Formula & Space group & System & Functional & Remark & Result & experimental value \\
\hline
Lu2BeO4 & C2/m, no. 12 & - & HSE06 hybrid DFT & - & calculated VBM–CBM gap 4.00 eV & - \\
HfWRu & Pmma, no. 51 & - & r2SCAN meta-GGA & - & ρ_calc 15.53 g/cm³; E_hull (compound itself excluded from the hull) 104 meV/atom; energy of cohesion 7.35 eV per atom; Fermi-level density of states 0.21 per eV per atom & - \\
Sr2NiIrO6 & C2/m, no. 12 & - & r2SCAN+U & - & rigidity modulus 41 GPa; Young's modulus (Y) 113 GPa & - \\
Mn2IrAl & Pmn21 & - & r2SCAN meta-GGA & - & net magnetization 0.07 Bohr magnetons per atom & - \\
Sc6Ge & C2/m, no. 12 & - & r2SCAN meta-GGA & - & maximum atomic magnetic moment μ_max 0.41 μB; volume magnetization μ_0M 0.00 T; absolute spin polarisation at the Fermi level 0.00 %; min(E_non-FM) − E_FM -14 meV per magnetic atom & - \\
PdPS & Pbcn, no. 60 & (100) surface plane & r2SCAN+rVV10 & - & specific surface energy 0.24 J/m2 & - \\
TiMoCo2Ge2 & P-4m2 & (112) surface, no spin & r2SCAN+rVV10 & - & VBM depth below vacuum 4.55 eV & - \\
MoMnIr6 & P-6m2, no. 187 & (10-10) surface plane & r2SCAN+rVV10 & - & specific surface energy 3.23 J/m2 & - \\
TlPb2BiO4 & P4mm, no. 99 & - & r2SCAN+rVV10 & - & V/N 19.9 A^3/atom & - \\
Li9La2As5 & P63mc & (10-11) surface & r2SCAN meta-GGA & perhaps lowered by a distortion & specific surface energy 0.74 J/m2 & - \\
TiSi2O5 & P1, no. 1 & - & r2SCAN+U & - & V/N 13.4 A^3/atom & - \\
Rb2ScInF6 & Fm-3m, no. 225 & (111) surface plane & r2SCAN meta-GGA & perhaps lowered by a distortion & specific surface energy 0.34 J/m2 & - \\
ordered Ga0.5Al1.5O3 & R3, no. 146 & - & r2SCAN meta-GGA & - & ρ_calc 4.67 g/cm³; E_hull (compound itself excluded from the hull) 10 meV/atom; energy of cohesion 6.06 eV per atom & - \\
Pd2HfTaSe6 & P2/m, no. 10 & - & r2SCAN+rVV10 & - & V/N 22.9 A^3/atom & - \\
Mo7C2 & P21, no. 4 & - & r2SCAN meta-GGA & - & net magnetization 0.00 Bohr magnetons per atom & - \\
Ag2ZnSnS3 & P21, no. 4 & - & r2SCAN+rVV10 & - & ρ_calc 5.47 g/cm³; E_hull (compound itself excluded from the hull) 50 meV/atom; energy of cohesion 3.41 eV per atom & - \\
V3Fe4Ga & Im-3m, no. 229 & - & r2SCAN meta-GGA & - & net magnetization 0.67 Bohr magnetons per atom & - \\
TaPt3 & Pm-3m, no. 221 & - & r2SCAN meta-GGA & - & ΔH_f -0.57 eV per atom & - \\
BiNiO3 & R3, no. 146 & - & HSE06 hybrid DFT & - & calculated VBM–CBM gap 1.52 eV & BiNiO3 (triclinic distorted perovskite, P-1): band gap 1.1 eV (powder, soft X-ray emission and absorption) \\
Na3MoN3 & C2/m, no. 12 & - & SCAN & - & V/N 15.1 A^3/atom & - \\
FeScAlVN4 & Pc, no. 7 & - & r2SCAN meta-GGA & - & maximum atomic magnetic moment μ_max 3.10 μB; volume magnetization μ_0M 0.16 T; absolute spin polarisation at the Fermi level 39 %; min(E_non-FM) − E_FM -45 meV per magnetic atom & - \\
MnSe & P63mc, no. 186 & - & r2SCAN meta-GGA & - & ρ_calc 4.44 g/cm³; E_hull (compound itself excluded from the hull) -201 meV/atom; energy of cohesion 3.82 eV per atom & MnSe (Fm-3m): cohesive energy 680 kJ/mol (heats of formation); MnSe (α, NaCl type, Fm-3m): density 5.456 g/cm³ (X-ray lattice constant) \\
EuTa2S6 & P-1, no. 2 & - & r2SCAN meta-GGA & - & ρ_calc 5.63 g/cm³; E_hull (compound itself excluded from the hull) 54 meV/atom; energy of cohesion 5.33 eV per atom & - \\
Ni3TiTe5 & P63mc, no. 186 & - & r2SCAN+rVV10 & - & ρ_calc 7.76 g/cm³; E_hull (compound itself excluded from the hull) 108 meV/atom; energy of cohesion 3.89 eV per atom; Fermi-level density of states 0.57 per eV per atom & - \\